Calculated properties

When Ti$_{3}$BN (C2/m, No. 12) is calculated with DFT-r2SCAN, the crystallographic density D$_{x}$ is 4.82 g cm⁻³, the decomposition energy (negative if stable) is 14 meV per atom, the energy of cohesion is 6.21 eV atom⁻¹ and the electronic DOS g(E$_{F}$) is 0.52 per eV per atom.
We ran r2SCAN+rVV10 on AgCdBeAlS$_{4}$ (I-4, No. 82) and found that its mean atomic volume is 19.9 Å^3/atom.
When Ca$_{2}$Cd$_{2}$P$_{2}$Se (R-3m, No. 166) is calculated with DFT-r2SCAN, the total magnetic moment per atom is 0.00 Bohr magnetons per atom.
When MoPd$_{2}$ (Immm, No. 71) is calculated with DFT-r2SCAN, the shear modulus is 105 GPa and the E is 275 GPa.
We ran DFT-r2SCAN on Li$_{2}$HgZn$_{2}$SnS$_{6}$ (P-4, No. 81) and found that its shear modulus is 21 GPa and its E is 55 GPa.
We ran DFT-r2SCAN on K$_{3}$Sr$_{2}$Ca$_{2}$Bi$_{3}$F$_{20}$ (Amm2, No. 38) and found that its decomposition energy (negative if stable) is 27 meV per atom.
When Sb$_{3}$(AsN$_{2}$)(N$_{3}$)$_{8}$ (P-1, No. 2) is calculated with G₀W₀@r2SCAN (with r2SCAN's spin-orbit coupling added), the calculated minimum direct band gap (G0W0+SOC) is 2.97 eV and the calculated G0W0+SOC direct–fundamental gap difference is 0.00 eV.
We ran r2SCAN+rVV10 on Cd2BeTe3 (Cc) and found that its total magnetic moment per atom is 0.00 Bohr magnetons per atom.
We ran DFT-r2SCAN on the (0001) surface of CsTa16C8P4S8 (P-6m2) (slab: large) and found that its O adsorption energy (r2SCAN) is 1.90 eV.
When ordered Zr$_{0.5}$Ti$_{1.5}$Si (Fmm2, No. 42) is calculated with DFT-r2SCAN, the shear modulus is 101 GPa and the E is 245 GPa.
We ran r2SCAN+rVV10 on ScTe$_{4}$ (P4/mcc, No. 124) and found that its formation energy from the elements is -0.65 eV atom⁻¹.
We ran DFT-r2SCAN on the (110) surface of AlF3 (Pm-3m) and found that its E$_{vac}$ − E$_{VBM}$ is 10.66 eV.
When Y5Os3 (P4/ncc) is calculated with DFT-r2SCAN, the mean atomic volume is 23.4 Å^3/atom.
When Zr$_{3}$Pb$_{2}$N$_{2}$ (R-3m, No. 166) is calculated with DFT-r2SCAN, the mean atomic volume is 19.0 Å^3/atom.
We ran DFT-r2SCAN on Sc$_{7}$VPd$_{40}$Sn$_{8}$ (I4/mmm, No. 139) and found that its formation energy from the elements is -0.67 eV atom⁻¹.
When K3GdBr6 (P2_1/c) is calculated with an estimate of Ce³⁺'s light (PBEsol ΔSCF and a learned potential's force constants), the Ce(III) luminescence Stokes shift (est.) is 0.10 eV and the estimated spectral width of each of the two luminescence bands of trivalent cerium at 300 K is 124 meV.
When Ba$_{6}$Ga$_{2}$TeO$_{12}$ (C2/m, No. 12) is calculated with r2SCAN+rVV10, the formation energy from the elements is -2.61 eV atom⁻¹.
We ran DFT-r2SCAN on interstitial He in Lu6Hf3N10 (C2/m) and found that its interstitial helium binding energy is -0.52 eV, its ΔV on adding one He atom is 1.5 Å³ and its change in total magnetization of the cell upon insertion of one He atom is 0.00 Bohr magnetons.
When Pd$_{5}$RhTe$_{4}$ (P1, No. 1) is calculated with DFT-r2SCAN, the bulk modulus K is 92 GPa.
When the PdAlTe$_{2}$(111) surface (I-42d, No. 122) is calculated with r2SCAN+rVV10, the γ$_{surf}$ is 0.20 J m⁻².
We ran band alignment in G0W0 (on r2SCAN's bands) on the (0001) surface of TlAsO3 (R-3) and found that its G0W0 ionization potential is 6.02 eV and its G0W0 electron affinity is 2.04 eV.
When Cs$_{2}$Mg$_{2}$(NH$_{2}$)Br$_{5}$ (Amm2, No. 38) is calculated with derived from HSE06, and from the study of self-trapping (r2SCAN+rVV10, with the carrier's self-interaction removed), with any spin-orbit correction, the calculated bandgap with any SOC correction, minus the depth of the hole polaron level is 2.89 eV.
When the Pt$_{4}$Cu$_{2}$ZnAl(112) surface (P4/mmm, No. 123) is calculated with DFT-r2SCAN, the H$_{2}$O adsorption energy ΔE$_{ads}$ in the molecular state from r2SCAN is -0.70 eV.
We ran DFT-r2SCAN on Ba$_{2}$AlNbO$_{6}$ (barium aluminum niobate) (Fm-3m, No. 225) (remark: without LO-TO splitting) and found that its highest Γ-point phonon frequency is 761 1/cm.